Computed values

DFT-r2SCAN gives C substituting for N (next to 2 Al and 2 Sc) in Sc5Al3N8 (space group P-4) (1 in 16) a ΔE_sub of 4.22 eV.
DFT-PBEsol gives Zr3Ti3FeSe2 (space group #157) a cell volume per atom of 16.9 Å³/atom.
r2SCAN+D3(BJ) predicts that a hydrogen-for-oxygen substitution (site 1 of 3) in langasite-type Ba3Ga3Si2NbO14 (dopant: H, 7.14%) has a total magnetic moment per cell of 1 μB and a max. atomic spin moment ms of 0.546 μB.
In experiments on CaIrO3 (Cmcm), the saturation moment per atom is 0.008 μB (polycrystal, 5 K, SQUID magnetometry). DFT-HSE06 gives post-perovskite CaIrO3 (remark: doubtful) a total magnetic moment per atom of 0.20 μ_B/atom.
DFT-HSE06 gives Zr2BN (001) (space group #63) (d_slab = 4.8 Å) a density of electronic states g(E) within roughly 0.2 eV on either side of the Fermi level of 0.420 states/eV per atom.
HISS predicts that NbAu2 (space group I4/mmm) has a computed energy gap of 0.00 eV.
DFT-PBEsol predicts that a lead-for-thallium substitution in Tl2PdHgCl6 (space group #12) (1 in every 6 substituted) has a total magnetic moment per cell of 0.999 μB and a max. atomic spin moment ms of 0.241 μB.
DFT-PBEsol gives W2IrPt (110) (space group #123) (d_slab = 5.8 Å) a γ_surf of 3.52 J/m2.
r2SCAN+D3(BJ)-ATM gives P substituting for N in Zr6In2N (space group Fm-3m) (1 in 4) a density of electronic states g(E) within roughly 0.4 eV on either side of the Fermi level of 0.896 states/eV per atom.
BEEF-vdW predicts that a neutral oxygen vacancy in MoOCl3 (space group #5) (30-atom supercell, referenced to the pure elements) (remark: doubtful: it includes the strain energy of another functional's geometry) has a defect formation enthalpy ΔHf of 3.42 eV.
LDA (VWN) predicts that Rh3In3Ga (space group R-3m) has a density of electronic states g(E) within roughly 0.4 eV on either side of the Fermi level of 0.515 states/eV per atom.
DFT-r2SCAN gives a neutral rhodium vacancy in ZrRhNiIn (space group #216) (calculated in a cell of 32 atoms) an average outward movement of the atoms coordinating the defect site of -0.056 angstrom and a maximum displacement of a host atom from its unrelaxed position of 0.076 angstrom.
sX-LDA gives a neutral phosphorus vacancy (site 4 of 5) in a sheet of AsP5 (calculated in a cell of 30 atoms) (remark: doubtful) an electron affinity χ of 4.67 eV.
DFT-PBEsol predicts that ZrTiCoPd (space group #99) has a density of electronic states g(E) within roughly 0.2 eV on either side of the Fermi level of 0.852 states/eV per atom, a mean Fermi velocity ⟨vF⟩ of 2.894 10⁵ m/s, a Voigt–Reuss–Hill shear modulus of 43.24 GPa, a VRH Young's modulus of 119.5 GPa, a second-order elastic constant C11 of 202.8 GPa and a second-order elastic constant C12 of 162.5 GPa.
Experimentally, WS1.4Se0.6 (alloy, P63/mmc) has an optical gap of 1.81 eV (1 layer, micro-photoluminescence peak). r2SCAN+D3(BJ) predicts that ordered WS1.4Se0.6 (space group #8) has a computed energy gap of 1.14 eV.
Experimentally, EuOBr (P4/nmm) has a volume of 20.57 Å³/atom (diffraction). MACE-MPA-0 (machine-learned potential) gives EuOBr (space group #129) a cell volume per atom of 23.2 Å³/atom.
DFT-r2SCAN predicts that Ca substituting for La in La2AgF8 (space group C2/m) (1 in 6) has an average distance from the dopant site to its 8 nearest neighbors of 2.409 angstrom and a change in cell volume per atom of -9.707 %.
DFT-HSE06 gives a nitrogen-for-oxygen substitution (site 3 of 7) in ordered Ge0.2Si0.8O2 (space group #8) (1 in every 20 substituted) a computed largest gap near EF of 3.105 eV, a computed electronic gap between occupied and empty levels of 3.105 eV, a total magnetic moment per cell of 1 μB and a max. atomic spin moment ms of 0.618 μB.
vdW-DF2 gives hexagonal close-packed Ni (10-11) (d_slab = 3.7 Å) a density of electronic states g(E) within roughly 0.2 eV on either side of the Fermi level of 2.126 states/eV per atom, a spin polarisation in the vicinity of the Fermi level of -83.16 % and a max. atomic spin moment ms of 0.781 μB.
DFT-r2SCAN gives CuIn4 (space group #125) (remark: doubtful) an E_form of -0.01 eV atom⁻¹.
In experiments on undoped HgS (hexagonal, P3121), the band gap is 2.0 eV (300 K). HISS predicts that a chromium-for-mercury substitution in alpha-HgS (1 in every 12 substituted) has a computed largest gap near EF of 2.182 eV, a computed electronic gap between occupied and empty levels of 2.182 eV, a total magnetic moment per cell of 4 μB and a max. atomic spin moment ms of 3.586 μB.
DFT-PBEsol predicts that the (010) surface of CoCuInBi (space group Pmc21) (11.0 Å film) has an electron work function of 4.29 eV.
optB86b-vdW gives a tin-for-cobalt substitution (site 1 of 2) in Co2Si (space group #62) (1 in every 16 substituted) (remark: doubtful: it includes the strain energy of another functional's geometry) a ΔE_sub of 2.32 eV.
optB88-vdW gives a neutral Ag vacancy in ScPdAg (space group Cmcm) (36-atom cell, from the pure elements) (remark: doubtful: it includes the strain energy of another functional's geometry) a defect formation enthalpy ΔHf of 0.90 eV.